- tetragonal BeMg<sub>3</sub>N<sub>2</sub>O (P4/mmm): RPA@r²SCAN formation energy -1.5 eV per atom
- Ta4NbV3Fe4 (P2/m): HSE06 formation energy 0.3 eV per atom
- C6H10Cl4N4Pd (P-1), on the lattice of C6H10Cl4N4Ni: HISS computed band gap 4.4 eV
- monoclinic CSi<sub>2</sub>Ti<sub>2</sub>V<sub>2</sub> (Cm), pressurized to 6 GPa: PBEsol volume 13 Å³ per atom
- cubic Ba<sub>2</sub>GaO<sub>6</sub>Ta (Fm-3m): HSE06@PBE computed band gap 5.8 eV
- rhombohedral MgPb<sub>3</sub>S<sub>4</sub> (R-3m): PBEsol volume 24 Å³ per atom
- orthorhombic MoO<sub>3</sub>Sr (Imma): PBEsol density of states within about 0.4 eV of the Fermi level 0.364 states/eV per atom
- orthorhombic GaPt<sub>3</sub>Y<sub>4</sub> (Pmm2), (001) biaxial strain, ε = -2%: r2SCAN longest distance from Ga to its first shell of neighbours 3.169 Å, strain normal to the (001) plane 2.360 %
- Ta2C (I4/mcm): PET-MAD-S 1.6 (machine-learned potential) formation energy -0.2 eV per atom [measured: Ta2C (cph metal sublattice): formation enthalpy = -210 kJ/mol (298 K)]
- bcc Cu: PBEsol volume 11 Å³ per atom [measured: Cu (Fm-3m): volume = 11.49 Å³/atom (180 K, diffraction)]
- trigonal Al<sub>2</sub>BiLaO<sub>6</sub> (P-3m1): HSE06 computed smallest direct gap 3.833 eV, median energy of the optical transitions 9.157 eV
- HgMgSeTe (Pmn21): SCAN hole mass (harmonic mean over directions) 0.368 m_e